Calculated properties

According to r²SCAN+rVV10, Pt on the Ni site in NiGa5 (space group No. 140) (1/4 substitution) has an energy of substitution of -0.80 eV.
As measured, bulk InS (Pnnm) has a band gap of 1.9 eV (single crystal, 300 K, optical measurements). According to rVV10, a sheet of indium(II) sulfide (space group No. 166) (4-layer slab) has a calculated bandgap energy of 0.66 eV.
According to TASK, La substituting for Y (next to 3 Ca, 12 Mg and 1 Y) in CaMg8Y3 (space group P3m1) (1 in 9) has a DOS within ~0.4 eV of E_F of 0.656 states/eV per atom.
At the MS0 level, N substituting for S (site 2 of 3) in Ta2PdS6 (space group C2/m) (1 in 18) shows a DOS within ~0.4 eV of E_F of 0.182 states/eV per atom.
At the PBEsol level, the (11-20) surface plane of HfZrAsP (space group No. 187) (film 9.2 angstroms in thickness) shows a surface energy γ of 1.91 J/m².
According to r²SCAN+SOC, the (010) surface plane of CsAuClF2 (space group No. 12) (film 9.8 angstroms in thickness) has a CBM depth below vacuum of 4.97 eV.
According to r²SCAN+D3(BJ), Al on the Ge site in Y6ZnGeN8 (space group No. 111) (1/4 substitution) (remark: doubtful: it includes the strain energy of another functional's geometry) has an energy of substitution of -1.12 eV.
At the TM level, Pb on the Pt site (next to 3 Al and 5 Ru) in Ru3Pt4NiAl4 (space group No. 8) (1/12 substitution) (remark: doubtful: it includes the strain energy of another functional's geometry) shows an energy of substitution of 1.70 eV.
At the LDA level, In on the Hg site in MgHg2S3 (space group No. 44) (1/10 substitution) shows an energy of substitution of -0.10 eV.
At the r²SCAN+rVV10 level, NbNi2Si2 (space group No. 139) shows a DOS within ~0.4 eV of E_F of 0.546 states/eV per atom.
According to PET-OMAD-S (machine-learned potential), Mg4ZnSn3 (space group P4/mmm) has a single-crystal elastic constant C44 of 10.48 GPa, a Poisson's ratio ν_H in the Hill approximation of 0.378, a polycrystalline longitudinal sound velocity of 3.614 km/s, an isotropic aggregate V_S of 1.601 km/s and an elastic Debye temperature θ_D of 193.0 K.
According to r2SCAN, the (110) surface of MnCo4Pd (space group P2/m) (6.6 Å film) has a surface energy γ of 2.08 J/m².